With PBE, we obtain for Li2ScYS4 (C2/m) a mean atomic volume of 19.3 Å³ per atom. Calculations on cubic EuSe (europium selenide) (#225) with PBEsol yield an average Fermi velocity of 1.562 10⁵ m/s and a maximum site-projected spin moment of 6.567 Bohr magnetons. In experiments on it, the ordered moment is 6.96 μB (NaCl type, for Eu, extrapolated to 0 K). Calculations on monoclinic Hf2Si2SO7 (#8) (shear strain of +5.4% between the [100] and [010] directions) with MACE-MPA-0 (machine-learned potential) yield an E(ε) − E(0) of 4.992 meV/atom and a shear stress component of 2.357 GPa. Calculations on trigonal Hg4S2SeTe (#156) (-1% (11-20) biaxial strain) with Stillinger-Weber (force field) yield an E(ε) − E(0) of 1.354 meV/atom and an average of the two in-plane principal stresses (tension taken as positive) of -0.784 GPa. With PW91, we obtain for rhombohedral In2GaAlO6 (#146) (shear strain of +2.25% between the [1-100] and [0001] directions) a computed VBM–CBM gap of 1.96 eV. With PBEsol, we obtain for ThRu2Si2 (I4/mmm) (remark: without LO-TO splitting) a highest-frequency Γ mode without LO–TO splitting of 394 1/cm. With rSCAN, we obtain for MgHfSc2 (Pmm2) (at 8 GPa) an electronic DOS in a window of about ±0.2 eV centered on the Fermi energy of 1.177 states/eV per atom. Calculations on orthorhombic Pb2MnVO6 (#25) with PBEsol yield a ΔE_f of -1.77 eV/atom. With SevenNet-0+D3(BJ) (machine-learned potential), we obtain for HfGeSi2O8 (I-4m2) a ΔE_f of -2.61 eV/atom. With GFN1-xTB (tight binding), we obtain for Ru11Mo (Pmm2) a mean atomic volume of 14.5 Å³ per atom. With MACE-MPA-0 (machine-learned potential), we obtain for tetragonal SrAu2O4 (#88) a mean atomic volume of 14.7 Å³ per atom. In experiments on it, the volume is 13.88 Å³/atom (diffraction). With PET-OMat-S (machine-learned potential), we obtain for monoclinic IrPtGeSi (#6) (+0.5% (010) biaxial strain) an E(ε) − E(0) of 0.535 meV/atom and an average of the two in-plane principal stresses (tension taken as positive) of 1.056 GPa. Calculations on cubic CaF2 (calcium fluoride) (#225) (uniaxial strain ε = +2% along [001]) with revPBE+D3(BJ) yield a mean atomic volume of 14.2 Å³ per atom. Experimentally, unstrained CaF2 (Fm-3m) has a volume of 13.50 Å³/atom (100 K, diffraction). With PBEsol, we obtain for orthorhombic LiNO2 (#44) a minimum optical phonon frequency ω_min at the Γ point (imaginary modes negative) of 130.6 1/cm, an ε_∞ (isotropic average) of 2.819 and a static refractive index n(0) averaged over directions of 1.679. Calculations on hexagonal Cd3B2Ge3C2 (#187) (at 4.5 GPa) with PBEsol yield an electronic DOS in a window of about ±0.2 eV centered on the Fermi energy of 0.310 states/eV per atom. With LDA, we obtain for Cr2OSI2 (Pmm2) a mean atomic volume of 21.8 Å³ per atom. With PW91, we obtain for rocksalt lanthanum phosphide (remark: without LO-TO splitting) a highest-frequency Γ mode without LO–TO splitting of 160 1/cm. With r2SCAN, we obtain for monoclinic Li4TiCO6 (#5) (-3% (001) biaxial strain) an E(ε) − E(0) of 7.716 meV/atom and an average of the two in-plane principal stresses (tension taken as positive) of -4.198 GPa. Calculations on rh-indium(III) oxide with PET-OMat-S (machine-learned potential) yield a mean atomic volume of 13.3 Å³ per atom. Experiment gives it a volume of 12.61 Å³/atom (diffraction). Calculations on an ultrathin sheet of SnPbSe2 with PBE yield a computed VBM–CBM gap of 1.05 eV. Calculations on rutile germania (-2% (001) biaxial strain) with revPBE+D3 yield an E(ε) − E(0) of 8.156 meV/atom and an average of the two in-plane principal stresses (tension taken as positive) of -6.762 GPa. With PBEsol, we obtain for tetragonal K2Na2OI2 (#139) an incompressibility of 18 GPa. Calculations on hexagonal Eu3Ni7BC (#194) with PBE+U yield a ΔE_f of -0.16 eV/atom. Calculations on YCd4AsO4 (P4/mmm) with PBE yield a mean atomic volume of 17.4 Å³ per atom. Calculations on hexagonal Na6SbBi (#187) (uniaxial strain ε = +1% along [0001]) with PBEsol (remark: without LO-TO splitting) yield a highest-frequency Γ mode without LO–TO splitting of 189 1/cm. Calculations on an ultrathin sheet of VNbS4 with optB86b-vdW yield a work function φ of 6.14 eV. Calculations on orthorhombic AuAlTi2O6 (#25) (at 10 GPa) with LDA+U (remark: doubtful) yield a direction-averaged hole mass m_h (harmonic mean) of 1.931 m0. With r2SCAN, we obtain for wurtzite mercury selenide (in the CdSe lattice) an average nearest-neighbor distance ⟨d_NN⟩ of 2.657 Å and an average nearest-neighbor distance at the 4-coordinate Hg site of 2.659 Å. With PBE, we obtain for tetragonal CoNiIn2 (#123) (+2% (100) biaxial strain) an electronic DOS in a window of about ±0.2 eV centered on the Fermi energy of 0.565 states/eV per atom, an average Fermi velocity of 4.606 10⁵ m/s, a spin polarization P close to the Fermi level of 0.62 % and a maximum site-projected spin moment of 0.514 Bohr magnetons. Calculations on trigonal Ga2AlPSb2 (#156) (+2.25% (0001) biaxial strain) with r2SCAN yield a strain along the (0001) plane normal of -1.027 %. With PBEsol, we obtain for orthorhombic BaCdPb2 (#38) (in the BaCdSn2 lattice) an average nearest-neighbor distance ⟨d_NN⟩ of 3.149 Å and an average first-shell bond length around the Pb site of 3.205 Å. Calculations on trigonal HfMoCO (#156) with r2SCAN yield an electronic DOS in a window of about ±0.2 eV centered on the Fermi energy of 0.351 states/eV per atom and an average Fermi velocity of 2.368 10⁵ m/s.